Simulation summary

| formula | space group | case | method | remark | result | lab value |
|---|---|---|---|---|---|---|
| Sn₅PbSe₆ (010) surface | C2/m, no. 12 | 6.3 Å thick layer | HSE06 | - | calculated E_g 0.00 eV | - |
| ε-SnCu₃ | Pmmn, no. 59 | - | HSE06 | - | calculated E_g 0.00 eV | SnCu3 (Cmcm): band gap 0 eV (metallic, no gap) |
| Zr₃Hf₃C₄N₂ | P-3m1, no. 164 | B at the N position, 1 in every 6 substituted | HSE06 | - | near-Fermi-level density of states (DOS, window half-width ≈ 0.4 eV) 0.135 states/eV per atom | - |
| Ti₄PbCaBa₂O₁₂ | Fmm2, no. 42 | - | HISS | - | electron effective mass 0.76 m0 | - |
| GaBPAs | R3m, no. 160 | neutral P vacancy, biaxially strained by -1.2% in the (0001) plane (ordered-cell indices), supercell of 28 atoms, chemical potentials of the pure elements | LDA | - | formation enthalpy 1.80 eV | - |
| Ba3Sc2HfO9 | P-3m1 | neutral Ba vacancy (site 1 of 2), 30-atom cell, from the pure elements | SCAN | doubtful: it includes the strain energy of another functional's geometry | formation enthalpy 10.37 eV | - |
| Mn₃TeO₈ | C2/m, no. 12 | neutral O vacancy (site 1 of 3), 36-atom simulation cell, with respect to the elemental phases | PBEsol | not the ground state; doubtful: the cell isn't fully relaxed | formation enthalpy 2.92 eV | - |
| Cd₂PbSe₃ (010) surface | C2/c, no. 15 | 18.5 Å thick layer | PBEsol | - | electron affinity (EA) 4.27 eV | - |
| Bi₂Rh₂Y (010) surface | Pmmn, no. 59 | 9.5 Å thick layer | rev-vdW-DF2 | - | near-Fermi-level density of states (DOS, window half-width ≈ 0.2 eV) 0.587 states/eV per atom | - |
| ZnCdSeTe | Pm, no. 6 | Sb at the Cd position (site 2 of 2), 1 in every 8 substituted | HSE06 | - | calculated largest energy gap near the Fermi level 1.524 eV; calculated ε(lowest unoccupied) − ε(highest occupied) 0.000 eV | - |
| dihafnium sulfide | P6₃/mmc, no. 194 | - | rev-vdW-DF2 | - | near-Fermi-level density of states (DOS, window half-width ≈ 0.4 eV) 0.475 states/eV per atom | - |
| Au6AgIn3 | P21/m | neutral Au-on-In antisite (next to 1 Ag and 8 Au), 40-atom cell, from the pure elements | PBEsol | - | formation enthalpy 0.67 eV | - |